Simulation summary

We ran GGA-PBE on tetragonal LaPrV₂O₆ [P4/mmm, No. 123] and found that its D(E) averaged from about 0.2 eV below to about 0.2 eV above E_F is 1.235 states/eV per atom, its electron spin polarization in an energy window around E_F is 74.78 % and its largest single-site spin moment (m_max) is 2.250 Bohr magnetons.
We ran MACE-MPA-0+D3(BJ) (machine-learned potential) on cubic calcium zirconium trioxide [Pm-3m, No. 221] (started as Pm-3m) and found that its volume is 14 Å^3/atom. In the lab, it shows a volume of 12.99 Å³/atom (diffraction).